[SevenNet-l3i5 (machine-learned potential)] ordered Sn0.5Si0.125Ge0.375 (No. 160): average volume per atom = 28.8 Å³/atom
[HSE06] LuAlTa2O8 (No. 3): computed direct band gap = 5.506 eV, median ħω of optical transitions = 10.20 eV
[HSE06] gamma-cesium lead triiodide (No. 62), +0.75% biaxial strain in the (001) plane: a-axis lattice constant = 10.90 Å, lattice constant b = 4.897 Å, c lattice constant = 17.97 Å, density = 4.994 g/cm^3, mean distance to the closest neighbouring atom = 3.345 Å, minimum distance from Cs to its nearest neighbors = 3.978 Å; vs observed: CsPbI3 (Pnma): a = 8.864, b = 12.484, c = 8.578 Å (295 K, diffraction, on the paper's own axes)
[rev-vdW-DF2] Hf3Zr2N4 (No. 12): computed Eg = 0.00 eV
[r²SCAN] SnAu2InBi (No. 156): average volume per atom = 28.2 Å³/atom
[LDA] Rh3Zn2Sb (No. 164): formation enthalpy = -0.43 eV/atom
[MACE-MPA-0 (machine-learned potential)] Ca2Lu2O5 (No. 123): formation enthalpy = -3.19 eV/atom
[HSE06] Ti3Al (trititanium aluminide) (No. 194): computed Eg = 0.00 eV; vs observed: band gap 0 eV (metallic, no gap)
[r2SCAN0] C12H16CdN2S8 (No. 12): computed Eg = 3.28 eV
[PBEsol] AuAgGa2 (No. 63): average volume per atom = 16.9 Å³/atom
[CAM-B3LYP] 3R-AgScO2: computed direct band gap = 7.326 eV
[r2SCAN+D3(BJ)] InGa7Se7S (No. 156): formation enthalpy = -0.68 eV/atom
[PBEsol+D3(BJ)] BTe3O3F15 (P63/m), -3% biaxial strain in the (0001) plane: computed Eg = 4.35 eV
[PBEsol] ordered Ta0.5Nb0.5Rh3 (No. 123): average volume per atom = 14.3 Å³/atom
[PBEsol] Zn5HgS6 (No. 1): threshold energy for strong absorption (10 per micrometer) = 2.547 eV, 589 nm reflectivity = 30.18 %, RI at 589 nm = 3.428, extinction coefficient k at 589 nm = 0.173, RI at 193 nm = 1.973, extinction coefficient k at 193 nm = 2.273
[r²SCAN] In3AlN2As2 (No. 156) (remark: doubtful: the cell is unstable against strain in DFT): Young's modulus (Voigt–Reuss–Hill average) = 36.12 GPa, Poisson's ratio νH in the Hill approximation = 0.428, empirically estimated Vickers hardness = 1.910 GPa
[r²SCAN] Zr2VSi2 (No. 127): density = 5.675 g/cm^3, mean distance to the closest neighbouring atom = 2.553 Å, a-axis lattice constant = 6.671 Å, c lattice constant = 3.808 Å, average of the 6 shortest interatomic distances from the Zr site = 2.750 Å
[PBEsol] CaGaSbS (No. 160): formation enthalpy = -0.91 eV/atom
[CHGNet 0.3.0 (machine-learned potential)] Li2HgGeS2Se2 (No. 42), -2% biaxial strain in the (001) plane: energy difference ΔE with respect to the unstrained lattice = 1.616 meV per atom, mean biaxial stress (tension positive) = -0.527 GPa
[PBEsol] VF3 (vanadium(III) fluoride) (No. 221), spins up-up-down-down: magnetization M = 0.00 μB per atom
[r²SCAN] In2SbAs (P-6m2): a-axis lattice constant = 4.099 Å, c lattice constant = 21.36 Å, density = 6.831 g/cm^3, mean distance to the closest neighbouring atom = 2.918 Å, minimum distance from As to its nearest neighbors = 2.832 Å, d_max from As to its first coordination shell = 2.935 Å
[PBEsol] Rb3TaSe4 (No. 217): direction-averaged hole mass mh (harmonic mean) = 1.166 m0
[WC] SrCaFeGeO6 (No. 129): magnetization M = 0.36 μB per atom
[sX-LDA] Ag4In4Se5S3 (No. 1), -1% biaxial strain in the (001) plane: computed direct band gap = 1.175 eV